Simulation summary

| crystal | space group | system | functional | remark | result | measured |
|---|---|---|---|---|---|---|
| perovskite KZnF3 | Pm-3m | -1.2% biaxial strain in the (110) plane | WC | - | average electron effective mass 0.44 mₑ | - |
| silver zinc gallium sulfide (AgZnGaS3) | No. 8 | - | PET-OMAD-S (machine-learned potential) | - | bulk elastic modulus 70 GPa | - |
| intermetallic Mn2Mo | No. 12 | - | SevenNet-l3i5 (machine-learned potential) | - | atomic volume 12.6 Å3/atom | - |
| InGa4P4Sb | R3m | - | TASK | - | calculated energy gap 0.57 eV | - |
| cobalt platinum arsenide (CoPtAs) | No. 216 | constrained to the CoNiAs lattice | r2SCAN meta-GGA | - | bulk elastic modulus 366 GPa | - |
| intermetallic MgScIr4 | No. 216 | - | HSE12s | - | electronic DOS in a window of about ±0.2 eV centered on the Fermi energy 0.670 states/eV per atom | - |
| CsRbCa2Bi2 | P4mm | - | mBEEF | doubtful: it includes the strain energy of another functional's geometry | enthalpy of formation -0.77 eV atom⁻¹ | - |
| P3-NaVS2 | - | -1% [11-20] uniaxial strain | r2SCAN meta-GGA | not the ground state; doubtful: the cells may be in different spin or electronic states, so their differences needn't come from the stated change | electronic DOS in a window of about ±0.2 eV centered on the Fermi energy 0.278 states/eV per atom; average vF 1.766 10⁵ m/s; maximum site-projected spin moment 1.900 μB | - |
| Cr2C | I4/mcm | - | GGA-PBEsol | - | electronic DOS in a window of about ±0.2 eV centered on the Fermi energy 0.870 states/eV per atom | - |
| SiH4 | No. 217 | - | HSE06+D3 | doubtful: two programs disagree under rVV10 | a 5.202 Å | - |
| strontium niobium oxide (Sr2Nb2O7) | No. 36 | -3% [100] uniaxial strain | r2SCAN meta-GGA | - | atomic volume 13.8 Å3/atom | unstrained Sr2Nb2O7 (Cmc21): volume = 13.58 Å³/atom (diffraction) |
| alpha-AgGaO2 | No. 166 | +1.6% axial strain along [0001] at fixed cross-section | HSE06 hybrid DFT | - | calculated energy gap 1.92 eV | unstrained AgGaO2 (3-layer polytype, R-3m): band gap = 2.5 eV (powder, diffuse reflectance) |
| strontium lutetium iron oxide (Sr2LuFeO6) | No. 225 | -2% biaxial strain parallel to (001) | GGA-PBEsol | not the ground state | atomic volume 12.2 Å3/atom | - |
| intermetallic Co8Pt3 | No. 12 | - | r2SCAN meta-GGA | doubtful: it includes the strain energy of another functional's geometry | enthalpy of formation -0.08 eV atom⁻¹ | - |
| half-Heusler MgCuSb | F-43m | - | LAK | - | calculated energy gap 0.00 eV | - |
| SrCd6ZnAg3 | Amm2 | at 2 GPa | GGA-PBEsol | - | electronic DOS in a window of about ±0.4 eV centered on the Fermi energy 0.391 states/eV per atom | - |